First-principles data

formula  space group  theory  result  expt.
SrLa4O7  #12  DFT-HSE06  computed minimum direct band gap 4.34 eV; D_calc 6.14 g/cc; signed distance to the hull of all other phases (positive above) 105 meV per atom  -
PtSbI  #2  DFT-HSE06  computed minimum direct band gap 0.53 eV  -
Bi2Si4O11  #1  DFT-HSE06  computed minimum direct band gap 6.00 eV  -
N2O3  #19  HSE06+D3  computed minimum direct band gap 2.93 eV; D_calc 1.67 g/cc; signed distance to the hull of all other phases (positive above) 169 meV per atom  N2O3 (solid): density 1.694 g/cm³ (158 K)
MnVO2  #166  r2SCAN+U  computed minimum direct band gap 1.58 eV  -
LiCaLaWO6  P21  DFT-HSE06  computed minimum direct band gap 4.89 eV  -
InNbO3  #148  DFT-HSE06  computed minimum direct band gap 1.67 eV  -
tetragonal CuCr2O4  #141  r2SCAN+U  computed minimum direct band gap 0.27 eV  -
Bi2Mn(TeO6)(SeO4)2  #163  DFT-HSE06  computed minimum direct band gap 3.16 eV; computed band gap with SOC 3.15 eV  -
Tl4Al2SiTe2S5  P-1  DFT-HSE06  computed minimum direct band gap 1.53 eV; computed band gap with SOC 1.20 eV  -
CaIn2I4  Pnma  DFT-HSE06  computed minimum direct band gap 2.91 eV; computed band gap with SOC 2.60 eV  -
ordered Mg0.75Zn0.25Te  #215  DFT-HSE06  computed minimum direct band gap 2.82 eV; computed band gap with SOC 2.52 eV  -
Ge15Si8  #223  DFT-HSE06  computed minimum direct band gap 2.20 eV; computed band gap with SOC 2.18 eV  -
In3TeSe2  P63cm  DFT-HSE06  computed minimum direct band gap 0.91 eV; computed band gap with SOC 0.85 eV  -
Sc6WN8  #225  r2SCANh  computed minimum direct band gap 1.33 eV; D_calc 5.31 g/cc; signed distance to the hull of all other phases (positive above) 42 meV per atom  -
MgBe8C3N2  P-3m1  DFT-HSE06  computed minimum direct band gap 4.68 eV  -
La3BiSe3  #198  DFT-HSE06  computed minimum direct band gap 1.28 eV; computed band gap with SOC 1.05 eV  -
AuAlTe2  I-42d  DFT-HSE06  computed minimum direct band gap 1.16 eV; D_calc 6.64 g/cc; signed distance to the hull of all other phases (positive above) 27 meV per atom  -
Na3Zn2AuO3  #189  r2SCAN+rVV10  computed minimum direct band gap 1.40 eV  -
PbSeO3  P21/m  r2SCAN+rVV10  computed minimum direct band gap 3.47 eV  band gap 3.17 eV
ordered ZnSn0.5Ge0.5As2  #82  DFT-HSE06  computed minimum direct band gap 0.88 eV; computed band gap with SOC 0.76 eV  -
As4S4  #15  DFT-HSE06  computed minimum direct band gap 2.53 eV  -
ordered TlGaSe1.5S0.5  #42  DFT-r2SCAN  computed minimum direct band gap 0.87 eV  -
Ag8Cd3InCmSn3Te12S4  #6  DFT-HSE06  computed minimum direct band gap 0.76 eV  -
rock-salt CaO  Fm-3m  DFT-HSE06  computed minimum direct band gap 5.73 eV  smallest direct gap 6.88 eV (NaCl structure, 2 K, at X)
Ag2CdSiSe3S  #8  HSE06+D3  computed minimum direct band gap 1.72 eV; computed band gap with SOC 1.59 eV; D_calc 5.46 g/cc; signed distance to the hull of all other phases (positive above) 39 meV per atom  -
SrSn2O3  #73  DFT-HSE06  computed minimum direct band gap 2.91 eV; computed band gap with SOC 2.83 eV; D_calc 4.94 g/cc; signed distance to the hull of all other phases (positive above) 65 meV per atom  -
TiSn2O6  P42/mnm  DFT-HSE06  computed minimum direct band gap 3.54 eV; computed band gap with SOC 3.54 eV  -
Sr9Ge2S8  #3  DFT-HSE06  computed minimum direct band gap 1.68 eV; computed band gap with SOC 1.68 eV  -
YVO4  I41/amd  DFT-HSE06  computed minimum direct band gap 4.59 eV; D_calc 4.26 g/cc; signed distance to the hull of all other phases (positive above) -201 meV per atom  band gap 3.7 eV (phosphor host, Eu activated), density 4.22 g/cm³ (298 K)
BiTaO4  C2/c  DFT-HSE06  computed minimum direct band gap 4.16 eV; D_calc 9.03 g/cc; signed distance to the hull of all other phases (positive above) 8 meV per atom  BiTaO4 (phase not stated): density 9.149 g/cm³ (from XRD lattice parameters); BiTaO4 (P-1): band gap 3.06 eV (powder, UV-vis diffuse reflectance)
Li3CuGa2Al2Ge8N16  P1  DFT-HSE06  computed minimum direct band gap 2.71 eV; computed band gap with SOC 2.68 eV  -